Calculated properties

Q: What does r2SCAN + spin-orbit coupling give for NaAlSi (P4/nmm) (remark: The undoped crystal's own electrons and holes change the coefficient by 10 μV/K or more up to 10²¹ per cm³ at 300 K, up to 10²¹ at 600 K and up to 10²¹ at 900 K, and the second set's often at heavier doping and lower temperature too. Those values hang on the overlap, and on giving electrons and holes the same relaxation time. r2SCAN can close a real gap. HSE06 gives these bands no gap)?
A: The intrinsic σ/τ at 300 K is 52 ×10¹⁸ per Ω m s, the intrinsic σ/τ at 600 K is 56 ×10¹⁸ per Ω m s and the intrinsic σ/τ at 900 K is 61 ×10¹⁸ per Ω m s.

Q: What does DFT (r2SCAN) give for Y<sub>2</sub>CSe (R3m)?
A: The Y phonon band center is 161 cm^-1, the C phonon band center is 397 cm^-1 and the Se phonon band center is 146 cm^-1.

Q: What does DFT (r2SCAN) give for BaGeTeO6 (P-31c) (at 300 K)?
A: The median group velocity v<sub>g</sub> of the heat carriers in the most thermally resistive direction is 2.1 km/s and the median phonon scattering time for heat-carrying modes in the direction of poorest heat conduction is 16 ps.

Q: What does r2SCAN + spin-orbit coupling give for electron transport in SrS<sub>2</sub>O<sub>7</sub> (P-1)?
A: The S at carrier concentration 1e+18 cm⁻³ and T = 300 K is -434 μV/K, the S at carrier concentration 1e+19 cm⁻³ and T = 300 K is -241 μV/K and the S at carrier concentration 1e+20 cm⁻³ and T = 300 K is -85 μV/K.

Q: What does DFT (r2SCAN) give for NaPdZr<sub>2</sub>F<sub>11</sub> (C2/m)?
A: The volume per atom is 15.0 Å³ per atom.
Experiment gives it a volume of 14.82 Å³/atom (diffraction).

Q: What does r2SCAN+U give for Co<sub>5</sub>AlO<sub>8</sub> (R-3m) (absolute temperature 300 K)?
A: The lattice contribution to the thermal conductivity parallel to a is 54 W/mK, the lattice thermal conductivity along the b axis is 54 W/mK and the κ<sub>ph</sub> ∥ c is 53 W/mK.

Task: estimate the DFT (r2SCAN) result for SrGa<sub>4</sub>S<sub>7</sub> (Pmn2<sub>1</sub>) (absolute temperature 300 K).
Answer: wavenumber below which modes carry 50% of the heat in a polycrystal with 100 nm grains 35 cm^-1 and wavenumber below which modes carry 90% of the heat in a polycrystal with 100 nm grains 155 cm^-1

Q: What does DFT (r2SCAN) give for spinel CdCr<sub>2</sub>S<sub>4</sub> (absolute temperature 600 K)?
A: The phononic part of the thermal conductivity is 6.2 W/mK, the lattice thermal conductivity κ<sub>l</sub> in the absence of isotopic disorder is 6.3 W/mK, the lattice thermal conductivity κ<sub>L</sub> for 100 nm grains is 3.8 W/mK, the phonon thermal diffusivity D<sub>ph</sub> is 3.0 mm²/s, the C<sub>V</sub> per unit volume is 2.07 MJ/(m³ K) and the heat-capacity-weighted mean anharmonic linewidth relative to frequency (%) is 1.4.